HgMg4O6Zn (C2/m) was studied in DFT-PBEsol (remark: without LO-TO splitting), where its highest zone-center phonon equals 591 cm⁻¹.
AgCd2Sc (Fm-3m) (with the lattice vectors of ScAgZn2) was studied in DFT-HSE06, where its lowest optical phonon at the zone centre (negative if imaginary) equals 153.3 cm⁻¹.
Cd3HgMg2Te6 (P3m1) was studied in DFT (LDA), where its electron effective mass equals 0.06 electron masses.
Within DFT-PBEsol, HgP2Sr2 (I4/mmm) (remark: doubtful: the gap is so narrow that the bands may be crossed or inverted) is found to have a calculated smallest direct gap of 0.988 eV.
NiPdZr4 (P4/mmm) was studied in PBEsol+DMFT, where its largest lasting moment of a d shell in the paramagnet equals 0.162 μB, its largest instantaneous moment of a d shell equals 1.051 μB and its mass enhancement of the quasiparticles equals 1.115.
Within DFT-HSE06, MgS3Zn2 (P3m1) (under biaxial strain of +1% in the (0001) plane) is found to have a calculated band gap of 3.35 eV.
Within r2SCAN+rVV10, NiC2N2S2 (P-1) is found to have a volume of 15.6 Å³ per atom. As measured, NiC2N2S2 (C2/m) has a volume of 15.96 Å³/atom (2 K, diffraction).
VMo3 (Fm-3m) was studied in DFT-r2SCAN, where its longitudinal speed of sound in a polycrystal equals 6.550 km/s, its transverse speed of sound in a polycrystal equals 3.395 km/s and its elastic Debye temperature equals 458.3 K.
Within DFT-r2SCAN, Al2Cu2S2SeTe (Cm) (remark: without LO-TO splitting) is found to have a highest zone-center phonon of 383 cm⁻¹.
Within DFT-r2SCAN, AsGa3N4 (R3m) (with the lattice vectors of InGa3N4) (remark: doubtful: the gap is so narrow that the bands may be crossed or inverted) is found to have a calculated band gap of 0.04 eV.
molybdenum diphosphide (MoP2) (C2/m) was studied in PET-OMat-S (machine-learned potential) (remark: without LO-TO splitting), where its highest zone-center phonon equals 453 cm⁻¹.
Within HSEsol, Ge2Ru3Ta (P4/mmm) (+1.6% axial strain in the [001] direction) (remark: without LO-TO splitting) is found to have a highest zone-center phonon of 261 cm⁻¹.
B2Co2Nb (Fmmm) was studied in DFT-r2SCAN, where its lattice constant a equals 4.755 Å, its lattice constant b equals 4.758 Å, its lattice constant c equals 8.439 Å, its density equals 8.085 g/cm³, its mean distance to the nearest neighbour equals 2.074 Å and its mean distance from Nb to its 16 nearest neighbours equals 2.625 Å.
Within HISS, K2NiO2Sr2Te2 (I4/mmm) (remark: not the ground state) is found to have a magnetic moment of 0.22 μB per atom.
IrNiW2 (Pmm2) was studied in SevenNet-l3i5 (machine-learned potential), where its bulk modulus equals 287 GPa.
Within DFT-HSE06, WV2S6 (R-3) is found to have a calculated band gap of 0.00 eV.
Within PET-OMAD-S (machine-learned potential), GeNi2Sc2 (Immm) (under biaxial strain of +3% in the (010) plane, other dimensions fixed) (remark: without LO-TO splitting) is found to have a highest zone-center phonon of 247 cm⁻¹.
Cs2WO4 (I-42m) was studied in DFT-HSE06, where its lowest optical phonon at the zone centre (negative if imaginary) equals 37.46 cm⁻¹.
Cd2STe (I-42d) was studied in r2SCAN+SOC, where its calculated band gap equals 1.06 eV.
Hf2H4SeS3 (Cm) was studied in HSE06+D3(BJ) (remark: doubtful: the cell may not be fully relaxed), where its highest zone-centre vibration of the computed cell equals 4288 cm⁻¹.
Within DFT-PBEsol, Ir3RhTa2Ti2 (Fmmm) is found to have a volume of 15.1 Å³ per atom.
Pt2SSe5Ta (P3m1) (at p = 1 GPa) was studied in r2SCAN+D3(BJ) (remark: without LO-TO splitting), where its highest zone-center phonon equals 329 cm⁻¹.
CaPbO3 (C2/m) was studied in DFT-r2SCAN, where its lowest optical phonon at the zone centre (negative if imaginary) equals 81.04 cm⁻¹, its mean electronic relative permittivity equals 4.614 and its long-wavelength refractive index (mean over directions) equals 2.148.
Al2Co3Zn (P4/mmm) was studied in DFT-HSE06, where its density of states within about 0.2 eV of the Fermi level equals 0.203 states/eV per atom, its shear modulus (Hill average) equals 132.9 GPa, its Young's modulus (Hill average) equals 323.5 GPa, its elastic constant C11 equals 340.0 GPa, its elastic constant C12 equals 117.5 GPa and its elastic constant C13 equals 120.3 GPa.